How well do first-principles methods describe LaVSb3 (Pbcm)?

Band gap: calculated: r2SCAN meta-GGA 0.00 eV; r²SCAN+rVV10 0.00 eV | expt.: 0 eV (metallic, no gap)